crystal & symmetry & case & functional & remark & top optical phonon [cm-1] & experiment \\
\hline
tetragonal barium peroxide & I4/mmm, No. 139 & -4.5% biaxial strain in the (110) plane & r2SCAN meta-GGA & without LO-TO splitting & 953 & unstrained BaO2 (I4/mmm): highest zone-centre phonon = 843 cm⁻¹ (powder, Raman) \\
tetragonal MgRh$_2$NiC & P4/mmm, No. 123 & -1.6% biaxial strain in the (110) plane & HSE06 hybrid DFT & without LO-TO splitting & 553 & - \\
rhombohedral AuRhSe$_2$ & R-3m, No. 166 & - & PET-OMat-S (machine-learned potential) & without LO-TO splitting & 275 & - \\
trigonal Cu$_2$CrO$_2$ & P-3m1, No. 164 & - & MACE-MPA-0 (machine-learned potential) & not the ground state; without LO-TO splitting & 622 & - \\
cubic Hf$_2$NiAg & Fm-3m, No. 225 & - & GGA-PBEsol & without LO-TO splitting & 146 & - \\
rhombohedral Ga$_5$PN$_2$Sb$_2$ & R3m, No. 160 & - & PET-OMAD-S (machine-learned potential) & without LO-TO splitting & 584 & - \\
Sn3Ge4C & P3m1 & +2% uniaxial strain along [0001] & PET-OMAD-S (machine-learned potential) & without LO-TO splitting & 559 & - \\
tetragonal calcium fluoroberyllate & I4$_1$/a, No. 88 & +5.4% shear strain between [110] and [001] & GGA-PBEsol & without LO-TO splitting & 773 & - \\
HfAuCu4 & F-43m & - & WC & without LO-TO splitting & 381 & - \\
trigonal Ni$_2$Ga$_2$Sn & P-3m1, No. 164 & -3% biaxial strain in the (0001) plane & GGA-PBEsol & without LO-TO splitting & 251 & - \\
trigonal Cd$_5$MgSTe$_5$ & P3m1, No. 156 & - & PET-OMat-S (machine-learned potential) & without LO-TO splitting & 265 & - \\
Mo6IrCu & Pm-3 & - & GGA-PBEsol & without LO-TO splitting & 279 & - \\
monoclinic Sr$_4$GeSeI$_2$ & P2/m, No. 10 & - & GGA-PBEsol & without LO-TO splitting & 169 & - \\
tetragonal YInGa$_2$N$_4$ & I-4, No. 82 & -1.2% biaxial strain in the (001) plane & GGA-PBEsol & without LO-TO splitting & 628 & - \\
RaCd2P2 & P-3m1 & - & HSE06 hybrid DFT & without LO-TO splitting & 260 & - \\
MoAl7 & P2/m & - & GGA-PBEsol & without LO-TO splitting & 358 & - \\
orthorhombic SrAgGa$_2$Sn & Imm2, No. 44 & - & SevenNet-l3i5 (machine-learned potential) & without LO-TO splitting & 194 & - \\
trigonal Zn$_2$STe & P3m1, No. 156 & +3% uniaxial strain along [11-20], other dimensions held & MACE-MPA-0 (machine-learned potential) & without LO-TO splitting & 278 & - \\
rhombohedral Y$_2$Sc$_3$In$_2$N$_7$ & R3m, No. 160 & -4.5% biaxial strain in the (0001) plane & HSE06 hybrid DFT & without LO-TO splitting & 702 & - \\
rhombohedral copper indium telluride & R3m, No. 160 & - & HSE06 hybrid DFT & without LO-TO splitting & 201 & - \\
tetragonal NbZn$_2$Ga & P4/mmm, No. 123 & - & BEEF-vdW & without LO-TO splitting & 238 & - \\
rhombohedral Cd$_2$Pb$_2$SeTe$_3$ & R3m, No. 160 & - & DFT-LDA & without LO-TO splitting & 179 & - \\
tetragonal NbRuCu$_2$ & P4/mmm, No. 123 & - & HSE06 hybrid DFT & without LO-TO splitting & 234 & - \\
tetragonal K$_2$TiBr$_4$Cl$_2$ & I4/mmm, No. 139 & - & GGA-PBEsol & without LO-TO splitting & 353 & - \\